Simulation summary

* Ni6Li6Zn2SnGe (Fmm2): PET-OMat-S (machine-learned potential) compression modulus 83 GPa
* MgSnO3 (R32), +1.2% uniaxial strain along [11-20]: HSE06@PBE calculated E$_{g}$ 3.88 eV; vs measured: MgSnO3 (phase not stated): optical gap = 3.38 eV (film, direct allowed, spray-deposited from 1:1 Mg:Sn solution, annealed at 500 C, Tauc plot)
* HfSTe, ultrathin sheet, strained +0.5% along both in-plane axes: GGA-PBEsol workfunction 4.73 eV
* Pb2Ga2S5 (P-3m1): LDA V/N 20.5 A^3/atom
* Pd$_{5}$In$_{3}$ (Pbam), (010)-plane biaxial strain: +1%, cell clamped out of plane: GGA-PBE calculated E$_{g}$ 0.00 eV
* zinc-blende ZnO, -3% biaxial strain parallel to (110): PBE0@PBE calculated smallest direct gap 3.156 eV; vs measured: unstrained ZnO (zinc blende, F-43m): band gap = 3.27 eV
* PbZn$_{4}$Se$_{5}$ (Imm2): MACE-MPA-0 (machine-learned potential) V/N 26.4 A^3/atom
* ZrO$_{2}$ (zirconium(IV) oxide) (P4$_{2}$/nmc), +1.2% biaxial strain parallel to (001): rigid-ion Morse (force field) (remark: doubtful) V/N 11.2 A^3/atom; vs measured: unstrained ZrO2 (P42/nmc): volume = 11.13 Å³/atom (diffraction)
* In$_{4}$PAsSb$_{2}$ (Cm): GGA-PBEsol V/N 30.6 A^3/atom
* Sc3CoB2C2 (Imm2): GGA-PBEsol V/N 11.6 A^3/atom
* Mn$_{4}$Hg$_{3}$Pd (Im-3m): LDA (remark: doubtful: the average over energy may be far from the value at the Fermi level itself, and can even change the other way) DOS within ~0.4 eV of E$_{F}$ 0.700 states/eV per atom
* MoSiAs (P4/nmm): GGA-PBEsol DOS within ~0.2 eV of E$_{F}$ 0.571 states/eV per atom
* half-Heusler ZrCoSb: PET-OMat-S (machine-learned potential) V/N 18.9 A^3/atom
* Bi$_{2}$Se$_{2}$Te, ultrathin sheet: RPBE+D3 electron affinity (EA) 4.70 eV
* tetragonal perovskite barium metatitanate: GGA-PBEsol (remark: doubtful; without LO-TO splitting) ω$_{max}$(Γ) 525 1/cm; vs measured: highest zone-centre phonon = 520 cm⁻¹ (tetragonal perovskite, powder, 300 K, Raman spectroscopy)
* WRe$_{2}$S$_{6}$, ultrathin sheet: LDA valence band maximum below the vacuum level 4.92 eV